Computed values

Sn4GeC3 in No. 215 | DFT (PBE) | formation energy from the elements 0.78 eV/atom
Sn3SiGe4 in No. 8, (001)-plane biaxial strain: +0.5% | PBE0 (remark: doubtful: the k-mesh, or the interpolation on it, may be too coarse) | calculated lowest direct bandgap 0.474 eV
monoclinic HfO2 in No. 14, (001)-plane biaxial strain: +4.5% | PET-OMat-S (machine-learned potential) | V/N 12.3 Å^3/atom; vs measured: unstrained HfO2 (P21/c): volume 11.53 Å³/atom (diffraction)
ZrS2, atomically thin sheet, uniaxial ΔL/L_0 = +2.4% along the in-plane direction orthogonal to a shortest lattice vector | HSE06@PBE | electron affinity χ 4.80 eV